Simulation summary

Calculations on a two-dimensional crystal of VTe2 with MACE-MPA-0 (machine-learned potential) yield a wavenumber of the lowest-lying optical phonon at the Brillouin zone centre (negative if imaginary) of 79.87 cm^-1.

Calculations on triclinic InGaPAs (P1) (P1 atomic arrangement with 58% mixed pairs) with HSE06@PBE yield a theoretical band gap of 0.84 eV.

With PET-MAD-S 1.6 (machine-learned potential), we obtain for tetragonal LaLuV2O8 (I-4m2) an elastic constant C44 of 39.85 GPa, a νH of 0.349, a vL (polycrystal) of 5.597 km/s, a polycrystalline shear wave velocity of 2.694 km/s and a Debye temperature derived from elastic moduli of 374.6 K.

Calculations on LiNiOS (P3m1) with PBEsol yield a density of states N(E) averaged over approximately EF ± 0.2 eV of 0.523 states/eV per atom and an average Fermi velocity of 3.114 10⁵ m/s.

Calculations on rhombohedral Au2O3F (R-3m) with SevenNet-0 (machine-learned potential) yield a cell volume per atom of 15.5 Å³/atom.

With PET-OMAD-S (machine-learned potential), we obtain for orthorhombic ordered Sc0.875Al0.125N (Cmmm) a bulk modulus B of 200 GPa.

With PBEsol, we obtain for monoclinic RhPt3O8 (P2/m) a magnetic moment of 0.06 μ_B/atom.

Calculations on hexagonal ordered Ta0.5Nb0.5P (P-6m2) with PET-OMAD-S (machine-learned potential) yield an elastic constant C44 of 94.12 GPa, a νH of 0.366, a vL (polycrystal) of 5.258 km/s, a polycrystalline shear wave velocity of 2.419 km/s and a Debye temperature derived from elastic moduli of 324.4 K.

With PBE, we obtain for cubic TiB (in the unit cell of TiC) a density of states N(E) averaged over approximately EF ± 0.2 eV of 0.516 states/eV per atom and an average Fermi velocity of 6.355 10⁵ m/s.

Calculations on trigonal GaAlAsSb (P3m1) (ε = +3.6% along [1-100], all other strain components zero) with PET-MAD-S 1.6 (machine-learned potential) (remark: without LO-TO splitting) yield a highest phonon wavenumber at q = 0 (without LO–TO splitting) of 344 cm^-1.

With PBEsol, we obtain for Sc3AlN4 (C2/m) a cell volume per atom of 10.5 Å³/atom.

With PBEsol, we obtain for Sc6GaN7 (Immm) (-0.5% biaxial strain in the (100) plane) a cell volume per atom of 10.9 Å³/atom.

Calculations on a two-dimensional crystal of Ge2Bi2Te with PW91 yield a vacuum work function of 4.11 eV.

With r²SCAN+D3(BJ), we obtain for tetragonal BSbO4 (I41/amd) (remark: without LO-TO splitting) a highest phonon wavenumber at q = 0 (without LO–TO splitting) of 984 cm^-1.

Experimentally, CdTe (F-43m) has a volume of 34.01 Å³/atom (diffraction). Calculations on wurtzite CdTe (P63mc) with SevenNet-l3i5 (machine-learned potential) yield a cell volume per atom of 36.4 Å³/atom.

Measurements on GaAl2N3 (alloy, P63mc) find a band gap of 4.87 eV (film, optical transmittance and reflectance). With PBEsol+D3(BJ), we obtain for orthorhombic GaAl2N3 (Immm) a theoretical Eg (direct) of 2.840 eV.